* ordered Ba0.5Sr0.5AgP (Pmma, #51): HSEsol formation enthalpy -0.9 eV per atom
* S5O8Cl6 (C2): r2SCAN+D4 formation enthalpy -0.7 eV per atom
* K2CrO3 (C2/c, #15): r2SCAN+U formation enthalpy -2.0 eV per atom
* LiCaAgC4 (Cm, #8): DFT (r2SCAN) formation enthalpy 0.2 eV per atom
* SrLuF5 (C2/c, #15): DFT-PBE formation enthalpy -4.0 eV per atom
* chalcopyrite BeSiAs2 (I-42d, #122): DFT (r2SCAN) formation enthalpy -0.3 eV per atom
* P2Se3 (C2, #5): optB86b-vdW formation enthalpy 0.0 eV per atom
* greigite (Fe3S4): r2SCAN+rVV10 formation enthalpy -0.6 eV per atom
* Tl3SF (Pnma, #62): r2SCAN+rVV10 formation enthalpy -0.9 eV per atom
* Heusler Ru2TiAl: DFT (r2SCAN) formation enthalpy -0.8 eV per atom
* Ag2MgO2 (P4_12_12, #92): hybrid DFT (HSE06) formation enthalpy -1.1 eV per atom
* TaNb2Co2Si3 (Cmcm, #63): DFT-PBE formation enthalpy -0.7 eV per atom
* spinel CoFe2O4: r2SCAN+rVV10 formation enthalpy -1.6 eV per atom; vs lab value: formation enthalpy -1089 kJ/mol (298 K, Kubaschewski's thermochemical tables)
* La2CBr2 (P-3m1): rev-vdW-DF2 formation enthalpy -1.2 eV per atom
* ordered Sr0.5Ca0.5FeO3 (Fm-3m, #225): r2SCAN+U formation enthalpy -2.2 eV per atom
* Na3BaMnO5 (P1): DFT (r2SCAN) formation enthalpy -2.0 eV per atom